Simulation summary

B2 NiMn (Pm$\bar{3}$m, no. 221) was studied in MEAM (force field), where its cell volume per atom equals 12 A^3/atom. In experiments on NiMn (Pm-3m), the volume is 13.23 Å³/atom (diffraction). Within DFT-PBE, orthorhombic PtPdSi$_{2}$ (Pmn2$_{1}$, no. 31) is found to have a density of electronic states g(E) within roughly 0.4 eV on either side of the Fermi level of 0.281 states/eV per atom. Within DFT (r2SCAN), a sheet of Pt2Pd2Se4Te3S is found to have a m$_{h}$* (harmonic average over directions) of 2.304 m_0 and a mixing enthalpy ΔH$_{mix}$ with respect to PtPdSe$_{2}$S$_{2}$ and PtPdSe$_{2}$Te$_{2}$ in the same 2D structure of 5.411 meV atom⁻¹. Cl substituting for Se (site 1 of 3) in Bi2Sb2S3Se3 (Cm) (1 in 9) was studied in PBE+D3(BJ), where its a-axis lattice constant equals 6.974 angstrom, its b-axis length equals 4.082 angstrom, its cell parameter along the c axis equals 18.51 angstrom, its avg. dopant–NN distance (6 neighbors) equals 3.094 angstrom and its change in cell volume per atom equals 0.968 %. A sheet of MnSnCl6 (R3) (1 layer) was studied in DFT-PBE, where its E$_{vac}$ − E$_{VBM}$ equals 6.1 eV. Within DFT-PBEsol, trigonal TaWN$_{2}$ (P3m1, no. 156) is found to have a cell volume per atom of 12 A^3/atom. Within hybrid DFT (HSE06), a neutral Vac$_\text{Ge}$ center in a sheet of GeSe$_{2}$ (calculated in a cell of 36 atoms) is found to have a conduction band minimum below the vacuum level of 4.4 eV. The (11-20) surface of TiTaNbC3 (P3m1) (4.6 Å film) was studied in DFT-PBE, where its E$_{vac}$ − E$_{F}$ equals 3.9 eV. Within DFT-PBEsol, the (101) facet of tetragonal CuO (P4$_{2}$/mmc, no. 131) (d$_{slab}$ = 5.0 Å) is found to have a density of electronic states g(E) within roughly 0.2 eV on either side of the Fermi level of 0.629 states/eV per atom. Within DFT-PBEsol, monoclinic Cu$_{2}$InGaW$_{4}$O$_{16}$ (C2, no. 5) is found to have a ΔH$_{f}$ of -1.9 eV atom⁻¹. Within DFT-PBE, the (10$\bar{1}$0) facet of SrMg$_{2}$ Laves phase (d$_{slab}$ = 11.2 Å) is found to have an E$_{vac}$ − E$_{F}$ of 2.8 eV. A neutral As$_\text{i}$ center in triclinic Al$_{5}$PAs$_{4}$ (P1, no. 1) (calculated in a cell of 30 atoms) was studied in PBE+rVV10L, where its total spin magnetic moment of the cell equals 1 μ_B and its maximum atom-resolved spin moment equals 0.258 μ_B.